[PET-OMAD-S (machine-learned potential)] Ge5C3 [P3m1, No. 156]: average volume per atom = 15 Å3/atom
[PBE+U] K4Ni2VO6 [C2/m]: a-axis lattice constant = 9.143 Å, b-axis length = 6.230 Å, length of lattice vector c = 7.804 Å, angle β between the conventional lattice vectors a and c = 91.50 °
[r2SCAN+rVV10] 2H-WSe2 [P6_3/mmc, No. 194]: average volume per atom = 21 Å3/atom [measured: volume = 20.26 Å³/atom (diffraction)]
[DFT-PBE] MnFePtNi [Pmm2, No. 25], biaxially strained by +3% in the (010) plane, cell otherwise fixed (remark: doubtful): computed energy gap = 0.0 eV
[DFT-PBEsol] half-Heusler NiTiSb: density of states within about 0.2 eV of the Fermi energy = 1.204 states/eV per atom, ⟨v_F⟩ = 2.330 10⁵ m/s
[LAK] HfSn2TiO8 [C2/m, No. 12]: ΔE_f = -2.8 eV/atom
[PET-OMAD-S (machine-learned potential)] ScAlBi2 [R-3m, No. 166]: B_0 = 57 GPa
[DFT (r2SCAN)] θ-CuGa2 [P4/mmm]: average volume per atom = 15 Å3/atom [measured: volume = 15.59 Å³/atom (diffraction)]